Calculated properties

PET-OMat-S (machine-learned potential) gives MgCo2BiO6 (R3) (external pressure of 8 GPa) a mean atomic volume of 10 Å^3/atom.
AM05 predicts that CsRbH2 (P4/mmm) (-2.4% biaxial strain in the (110) plane) has a mean atomic volume of 24 Å^3/atom.
MACE-MPA-0 (machine-learned potential) predicts that D022 vanadium trialuminide ((110) biaxial strain, ε = +2%) has a mean atomic volume of 15 Å^3/atom.
HISS gives AuSi4Sb2 (C2/m) ((001) biaxial strain, ε = +2%) a mean atomic volume of 22 Å^3/atom.
rev-vdW-DF2 predicts that VW4S9Te (R3m) has a mean atomic volume of 18 Å^3/atom.
r2SCAN meta-GGA gives HZO (P2_1/c) a mean atomic volume of 13 Å^3/atom.
MACE-MPA-0 (machine-learned potential) predicts that Zr2MnIr2CuAl2 (Fmm2) has a mean atomic volume of 16 Å^3/atom.
MACE-MPA-0 (machine-learned potential) gives Mn2IrCo2PdGa2 (P4mm) a mean atomic volume of 13 Å^3/atom.
PET-MAD-S 1.6 (machine-learned potential) predicts that CuAlSnSe4 (I-4) has a mean atomic volume of 25 Å^3/atom.
PET-MAD-S 1.6 (machine-learned potential) gives trirutile lithium hexafluorotitanate ((100) biaxial strain, ε = +2.4%) a mean atomic volume of 11 Å^3/atom. Experiment gives unstrained Li2TiF6 (P42/mnm) a volume of 10.64 Å³/atom (diffraction).
rVV10 predicts that C6H7FO3 (P1) (at 2 GPa) has a mean atomic volume of 7 Å^3/atom. Experimentally, C6H7FO3 (P1) at ambient pressure has a volume of 8.39 Å³/atom (150 K, diffraction).
PET-OMAD-S (machine-learned potential) gives Zr4Te5S (C2/m) (-3% biaxial strain in the (010) plane) a mean atomic volume of 24 Å^3/atom.